GGA-PBE gives AgAu$_3$Cd$_3$Co (space group #99) (-0.8% uniaxial strain along [001]) a magnetic moment of 0.18 μB per atom. GGA-PBEsol predicts that CoLi$_2$Mn$_3$O$_8$ (space group #160) (+1% biaxial strain in the (0001) plane, other dimensions held) has a magnetic moment of 0.43 μB per atom. GGA-PBEsol gives As$_2$Co$_2$La (space group #139) (-1.5% biaxial strain in the (001) plane) a magnetic moment of 0.30 μB per atom. When As2Co2La (I4/mmm) is measured, the net moment is 0.176 μB/atom (with 1.98 Co atoms per formula unit, at 10 K, from the magnetisation in a field, on a polycrystal). HSEsol gives HfO$_8$Ti$_2$W (space group #35) a magnetic moment of 0.17 μB per atom. GGA-PBE predicts that LiNbO3-type FeO$_3$Ti has a magnetic moment of 0.00 μB per atom. rev-vdW-DF2 predicts that Bi₂FeAlO₆ (space group No. 25) (biaxially strained by +1% in the (001) plane) (remark: not the ground state) has a magnetic moment of 0.50 μB per atom. BLYP gives As$_2$Cr$_2$Sr (space group #139) (+3.6% uniaxial strain along [001]) a magnetic moment of 0.00 μB per atom. GGA-PBE gives Co2PtNi2 (space group R-3m) (+1.6% biaxial strain in the (0001) plane) a magnetic moment of 1.03 μB per atom.